DFT results

- ordered Ga0.5Al0.5Te, 2D sheet, isotropic in-plane strain of -0.8%: GGA-PBEsol strain energy Es 1.216 meV/atom, mean normal membrane stress (tension positive) -0.622 N/m
- NbNi2AsO7 in Cm, no. 8: PBE+U average volume per atom 13.0 Å³ per atom
- AlTa3C2 MAX phase: GGA-PBEsol average volume per atom 13.1 Å³ per atom [measured: volume 13.32 Å³/atom (293 K, diffraction)]
- L12 LaSn3 in Pm-3m, +2.25% uniaxial strain along [001], other dimensions held: r²SCAN strain energy Es 3.161 meV/atom, tension-positive uniaxial stress 1.614 GPa
- Bi2SeTe2 in R3m: rev-vdW-DF2 average volume per atom 32.6 Å³ per atom
- WTaN2 in Pmm2, no. 25, (010) biaxial strain, ε = -0.5%: GGA-PBEsol lowest ω_opt(Γ) (< 0 if imaginary) 147.7 cm⁻¹
- CuRh2 in I4/mcm, no. 140: GGA-PBEsol average volume per atom 13.4 Å³ per atom
- germania in C2221, no. 20: r²SCAN calculated direct gap Eg,dir 4.165 eV [measured: GeO2 (rutile, P42/mnm): band gap 4.68 eV (10 K, optical absorption)]
- ordered PbS0.375Se0.625 in Pm, no. 6, (001) biaxial strain, ε = +1.6%: HSE calculated band gap 0.95 eV
- VNb4N5 in P-6m2, no. 187, (0001) biaxial strain, ε = -2%: GGA-PBE density of states within about 0.2 eV of the Fermi energy 0.120 states/eV per atom
- alpha-magnesium dichloride in R-3m, no. 166: BLYP+D3(BJ) calculated direct gap Eg,dir 5.563 eV [measured: band gap 9.2 eV]
- Li6F5Br in P2/m, at 2 GPa: DFT-LDA (remark: doubtful) hole effective mass mh* harmonically averaged over directions 0.550 m0
- MoZrN2 in P-6m2, no. 187: GGA-PBE ΔHf -0.91 eV per atom
- ordered HgS0.5Te0.5 in R3m, no. 160, +1.5% [11-20] uniaxial strain, lateral dimensions fixed: Stillinger-Weber (force field) strain energy Es 1.381 meV/atom, tension-positive uniaxial stress 1.075 GPa
- VFeLa2O6 in P4/mmm, no. 123: GGA-PBE average volume per atom 11.9 Å³ per atom
- α-PbO2-type stannic oxide in Pbcn, no. 60: optB88-vdW calculated band gap 0.83 eV [measured: SnO2 (Pbcn): band gap 3.74 eV (film, optical transmission)]
- HfTiCN in P4/mmm, no. 123, (001) biaxial strain, ε = +2%: GGA-PBEsol ε⊥ (normal to the (001) plane) -0.786 %
- CaCu5-type Pt5Nd: revPBE net magnetization 0.52 μ_B/atom
- LiAgB2H8 in P3m1: PET-MAD-S 1.6 (machine-learned potential) ΔHf -0.06 eV per atom
- Cs4Ge3S3 in Fmm2, no. 42, external pressure of 0.5 GPa: r²SCAN distance from sulfur to the furthest atom in its first coordination sphere 2.507 Å, relative volume change -2.900 %
- Ga5InN6 in Cm, no. 8, +2% uniaxial strain parallel to [100]: GGA-PBEsol average volume per atom 12.1 Å³ per atom
- ordered Hf0.2Zr0.8O2 in R-3m, no. 166: GGA-PBE calculated direct gap Eg,dir 3.762 eV
- Sb2S3, sheet, +2% uniaxial strain in its plane, at right angles to a shortest lattice vector, other dimensions held: GGA-PBEsol conduction-band effective mass 0.21 m0
- AlBiO3 in R3m, no. 160, (0001) biaxial strain, ε = +2.4%: GGA-PBEsol strain energy Es 13.94 meV/atom, mean in-plane normal stress in the tension-positive convention 8.261 GPa
- IrRuSi4 in P4/mmm, no. 123, (110) biaxial strain, ε = +1%: GGA-PBE density of states within about 0.2 eV of the Fermi energy 0.563 states/eV per atom, strain energy Es 0.815 meV/atom, mean in-plane normal stress in the tension-positive convention 0.926 GPa
- AlNiFeRu in F-43m, no. 216, +1.6% uniaxial strain parallel to [111]: revPBE net magnetization 1.05 μ_B/atom
- ordered GaP0.5As0.5 in Cm, no. 8, +1.6% uniaxial strain parallel to [001]: GLLB-SC calculated band gap 1.61 eV [measured: unstrained GaP0.5As0.5 (alloy, F-43m): band gap 2.0 eV (300 K)]
- Ta3HfC4 in C2/m, no. 12, (100) biaxial strain, ε = +1%: PET-OMat-S (machine-learned potential) average volume per atom 11.6 Å³ per atom
- Zr2Ga in I4/mcm: GGA-PBE density of states within about 0.2 eV of the Fermi energy 0.990 states/eV per atom
- CGT, 2D sheet, using the CrSiTe3 cell parameters: DFT-LDA max. atomic spin moment ms 3.410 μ_B
- CuAgCo in Imm2, no. 44: SevenNet-0 (machine-learned potential) VRH shear modulus G 28.65 GPa, isotropic Young's modulus in the Voigt–Reuss–Hill (VRH) scheme 79.40 GPa, Voigt-Reuss-Hill Poisson ratio ν_VRH 0.386, vL (polycrystal) 4.081 km/s, polycrystalline transverse sound velocity 1.761 km/s, Debye temperature from elastic constants 246.9 K
- Zn5MgO6 in P3m1, no. 156: SevenNet-l3i5 (machine-learned potential) average volume per atom 12.4 Å³ per atom